Compound; Symmetry; System; Method; Remark; Work function [eV]; experiment
(100) LaNi2P2 surface; I4/mmm; 4.0 Å thick film; DFT-PBE; -; 3.5; -
NiTi; -; thin (010)-oriented layer, ≈10 Å thick, Ni → Pt substitution at the outermost Ni sites; rev-vdW-DF2; -; 4.9; -
(110) WCu surface; Cmme; 10.2 Å thick film; DFT-PBE; -; 4.4; -
(010) WZrSi2 surface; Pmc2_1; 14.9 Å thick film; DFT (r2SCAN); -; 3.4; -
(110) Hf2CN surface; P4/mmm; 6.9 Å thick film; DFT-PBE; -; 2.9; -
(010) WMo3 surface; Cmmm; 6.7 Å thick film; DFT (LDA); -; 5.0; -
MoOs; P-6m2; (11-20) surface, 8.3 Å film; DFT-PBEsol; -; 4.4; -
(110) MgZrRuIn surface; P4mm; 9.3 Å thick film; optB88-vdW; -; 3.8; -
(10-10) TiWGe surface; P-62m; 18.2 Å thick film; DFT-PBE; -; 4.3; -
carbon; Fmmm; nanosheet, 2-layer-thick film; hybrid DFT (HSE06); -; 4.2; C (graphene monolayer, P63/mmc): work function = 4.4 eV (monolayer, UPS)
MoSTe; -; Sb(Te) in a sheet, site fraction 1/12; DFT (r2SCAN); doubtful; 5.9; -
(010) Ni2GeSi surface; Pmc2_1; 5.7 Å thick film; DFT-PBE; -; 4.4; -
(001) LaNiBN surface; P4/nmm; 14.9 Å thick film; DFT (r2SCAN); -; 2.2; -
(100) AlBP2 surface; C2/m; 17.6 Å thick film; DFT (LDA); -; 5.5; -
zirconium ditelluride; P-3m1; nanosheet, 5-layer-thick film; DFT (LDA); -; 5.1; -
Al2Cu; Pmmm; (110) surface, 8.7 Å film; DFT-PBEsol; -; 4.3; -
Ti2CrN3; Immm; (010) surface, 8.3 Å film; DFT-PBEsol; -; 3.4; -
(111) LiGa3 surface; Pm-3m; 7.0 Å thick film; DFT-PBE; -; 3.9; -
TiSn2Se6; R-3; sheet, 1 layer; PBE+D3(BJ); -; 5.9; -
Zr3Ga2; P4/mbm; (100) surface, 3.6 Å film; DFT-PBE; -; 3.4; -
Cu; Fm-3m; (110) surface, 14.2 Å film; PBE+D3; -; 4.3; work function = 4.48 eV (single crystal, (110) face, photoelectric yield)
NbSiC2; -; (11-20) film, about 8 Å thick, with Ti for the outermost Nb; DFT (r2SCAN); -; 3.8; -
(10-10) HfTi2N3 surface; P-3m1; 10.6 Å thick film; DFT-PBEsol; -; 4.1; -
(001) PdNiGe surface; P4/nmm; 6.3 Å thick film; DFT-PBE; -; 4.4; -